Simulation summary

| Compound | Symmetry | Case | Method | Remark | Result | lab value |
|---|---|---|---|---|---|---|
| calcium lead selenide (CaPb4Se5) | I4/mmm, No. 139 | temperature: 300 | r²SCAN+rVV10 | - | lattice contribution to the c-axis thermal conductivity at 300 K from Boltzmann transport theory at the r2SCAN level 1.12 W m-1 K-1 | - |
| SnIn3Pt3NiTi4Li3 | Cm, No. 8 | - | r²SCAN+rVV10 | - | bulk modulus B_0 136 GPa | - |
| CdAlSiAs3 | Cc | (22-1) surface | DFT-r2SCAN | may be polar | specific surface energy 0.78 J m⁻² | - |
| Zr(TeO3)2 | P21/c | - | r²SCAN+rVV10 | - | net magnetization 0.00 μB/atom | - |
| Ca3S2F4 | Pmc21, No. 26 | - | DFT-r2SCAN | - | computed band-gap energy 1.99 eV | - |
| LiTaO3 | R-3c | - | r²SCAN+rVV10 | - | E_form -2.96 eV/atom | LiTaO3 (rhombohedral, R3c): formation enthalpy = -1416 kJ/mol, or -2.935 eV/atom (powder, 298 K, oxide melt solution calorimetry with thermochemical cycle) |
| Hf2TiO6 | I41/a | - | DFT-HSE06 | - | computed lowest direct bandgap 5.13 eV | - |
| indium aluminum antimonide (InAlSb2) | R3m, No. 160 | - | r²SCAN+rVV10 | - | bulk modulus B_0 51 GPa | - |